Simulation summary

According to r2SCAN, AlGaP2 in R3m has a formation enthalpy of -0.6 eV per atom.
According to LDA, NbWSi4 in Cmmm (remark: doubtful: it includes the strain energy of another functional's geometry) has a formation enthalpy of -0.5 eV per atom.
At the LDA level, Al2HgS4 in I-4 shows a formation enthalpy of -1.0 eV per atom.
According to PBEsol, TiAgGa2 in P3m1 has a formation enthalpy of 0.0 eV per atom.
According to PBE, AgCo2Ta in P4/mmm has a formation enthalpy of 0.1 eV per atom.
At the LDA level, TiS2 (titanium disulfide) in Pbcn (remark: doubtful: it includes the strain energy of another functional's geometry) shows a formation enthalpy of -1.4 eV per atom. In experiments on TiS2 (P-3m1), the formation enthalpy is -407 kJ/mol (powder, thermochemical tables of Kubaschewski et al.).
According to PBEsol, Al2NP in R3m has a formation enthalpy of -0.7 eV per atom.
According to AM05, NbNiRuSi2 in I-4m2 (remark: doubtful: it includes the strain energy of another functional's geometry) has a formation enthalpy of -0.6 eV per atom.
At the PBE level, HfOs in Pm-3m shows a formation enthalpy of -0.7 eV per atom. As measured, it has a formation enthalpy of -93.4 kJ/mol.
According to rev-vdW-DF2, alpha-AuTi has a formation enthalpy of -0.5 eV per atom.
At the PET-MAD-S 1.6 (machine-learned potential) level, CHfTi in Cmmm shows a formation enthalpy of -0.8 eV per atom.
According to PBEsol, PbAl2C2 in P-3m1 has a formation enthalpy of 0.4 eV per atom.
According to PBEsol, antiperovskite Ca3GeN has a formation enthalpy of -0.8 eV per atom.
According to PBEsol, rock-salt scandium arsenide has a formation enthalpy of -1.4 eV per atom. Measurements on it find a formation enthalpy of -65.2 kcal/mol (NaCl structure).
At the PBEsol level, CsK2P in Fm-3m shows a formation enthalpy of -0.2 eV per atom.
According to LDA, C2NNbTi2 in I4mm has a formation enthalpy of -1.2 eV per atom.
At the TPSS level, CdPbSe2 in R-3m (remark: doubtful: it includes the strain energy of another functional's geometry) shows a formation enthalpy of -0.5 eV per atom.
At the PBEsol level, NaCl-type yttrium monoselenide shows a formation enthalpy of -1.9 eV per atom.
According to PBEsol, CuInS2 in P3m1 has a formation enthalpy of -0.4 eV per atom. Measurements on CuInS2 (I-42d) find a formation enthalpy of -222 kJ/mol (give or take 0.034, from 902 to 1,110 K, by Knudsen-cell mass spectrometry).
According to LDA, GaN2Sc in R3m (remark: doubtful: it includes the strain energy of another functional's geometry) has a formation enthalpy of -1.3 eV per atom.
At the PBE level, N3SSc4 in Pm-3m shows a formation enthalpy of -1.7 eV per atom.
At the PBEsol level, Ni2Si in I4/mmm shows a formation enthalpy of -0.4 eV per atom. In the lab, Ni2Si (anti-PbCl2 type, low-temperature form, Pnma) shows a formation enthalpy of -132 kJ/mol, or -0.455 eV/atom (298 K).
At the PBE+D4 level, AlAs2Ga2N in I-4m2 (remark: doubtful: it includes the strain energy of another functional's geometry) shows a formation enthalpy of -0.2 eV per atom.
According to PET-OMat-S (machine-learned potential), CsCl-type RuSi in Pm-3m has a formation enthalpy of -0.6 eV per atom. When RuSi (phase not stated) is measured, the formation enthalpy is -0.438 eV/atom (298 K).